Compound, Space group, System, Method, Remark, Result, experiment
KBiHf2O6, "Amm2, orthorhombic", -, r2SCAN, -, calculated band gap 4.06 eV, -
La2Ag4CaCd, "P4/mmm, tetragonal", -, PBE, -, bulk modulus 51 GPa, -
ordered AlSe0.75S0.25, "P3m1, trigonal", -, PET-MAD-S 1.6+D3(BJ) (machine-learned potential), -, bulk modulus 33 GPa, -
ordered Ge1.5Si1.5N4, "Pm, monoclinic", -1% (100) biaxial strain, HSE06@PBE, -, calculated band gap 4.95 eV, -
SnO2, P42/nmc, -, PET-OMAD-S+D3(BJ) (machine-learned potential), -, volume 11.2 Å³/atom, SnO2 (P42/mnm): volume 11.91 Å³/atom (diffraction)
ordered Hg0.5Zn0.5Se, "P3m1, trigonal", -, PET-OMAD-S (machine-learned potential), -, shear modulus (Hill average) 19.08 GPa; Young's modulus (Hill average) 51.30 GPa; elastic constant C11 77.39 GPa; elastic constant C12 43.49 GPa; elastic constant C13 38.65 GPa; elastic constant C33 100.9 GPa, -
NbVCo, "Amm2, orthorhombic", -, PBE, -, lattice constant a 8.088 Å; lattice constant b 4.944 Å; lattice constant c 8.381 Å, -
Mn, Fm-3m, -, PBEsol, -, volume 10.4 Å³/atom, "Mn (I-43m): volume 12.21 Å³/atom (298 K, diffraction)"
IrPt2NiSi4, "Pm, monoclinic", -1.5% (100) biaxial strain, LDA, -, lattice constant a 5.425 Å; lattice constant b 3.433 Å; lattice constant c 5.796 Å; density 11.59 g/cm³; mean distance to the nearest neighbour 2.348 Å; shortest distance from Ni to its first shell of neighbours 2.312 Å, -
NdCo3Sn6, "Pmmn, orthorhombic", -, PBE, -, lattice constant a 4.244 Å; lattice constant b 7.806 Å; lattice constant c 12.34 Å, -
Hg2Zn5STe6, "R3m, rhombohedral", -, PBE+D3, doubtful: it includes the strain energy of another functional's geometry, formation energy -0.32 eV/atom, -
MgScLuGe2, "Cmmm, orthorhombic", -, PBEsol, -, density 6.583 g/cm³; mean distance to the nearest neighbour 2.670 Å; lattice constant a 9.813 Å; lattice constant b 9.965 Å; lattice constant c 4.019 Å; mean distance from the Sc site to its 15 nearest neighbours 3.226 Å, -
ordered Sn0.125Si0.875C, "R3m, rhombohedral", [0001] axis strained uniaxially by -1%, PBE, doubtful: the gap is so narrow that the bands may be inverted, hole mass (harmonic mean over directions) 0.628 m_e, -
Ti3HfCN3, "R3m, rhombohedral", +1.5% (0001) biaxial strain, r2SCAN, -, strain normal to the (0001) plane -0.919 %, -
Te3O4, Pmmm, at 2 GPa, PBE+D3, -, volume 21.7 Å³/atom, -
NiO2, "Cmcm, orthorhombic", -, PBE, -, density of states within about 0.2 eV of the Fermi level 0.591 states/eV per atom, -
NaCuCl2, "R-3m, rhombohedral", same cell size and shape as NaCuBr2, r2SCAN, doubtful, hole mass (harmonic mean over directions) 3.520 m_e, -
PtPdSi2, Pmc21, -2% uniaxial strain along [001], PET-MAD-S 1.6 (machine-learned potential), -, volume 14.8 Å³/atom, -
Rb2PtS2, "Immm, orthorhombic", [100] axis strained uniaxially by -2.4%, CHGNet 0.3.0 (machine-learned potential), -, volume 27.5 Å³/atom, unstrained Rb2PtS2 (Immm): volume 26.33 Å³/atom (diffraction)
AlCu, "Pm-3m, cubic", -, r2SCAN, -, formation energy -0.17 eV/atom, AlCu (C2/m): formation enthalpy -9.8 kcal/mol (298 K)
Hf3Ni2Si3, Cmcm, -0.8% biaxial strain in the (010) plane, SevenNet-0 (machine-learned potential), -, "energy relative to the unstrained cell 0.884 meV/atom; mean in-plane stress, positive in tension -1.162 GPa", -
CoIr2Si6, "I4/mmm, tetragonal", -, PBE, -, formation energy -0.47 eV/atom, -
MnCo3B4O12, "R-3, rhombohedral", -, r2SCAN, -, largest spin moment on one atom 3.020 μB, -
WGeSi2O8, "Pm, monoclinic", -, PBE, -, volume 9.2 Å³/atom, -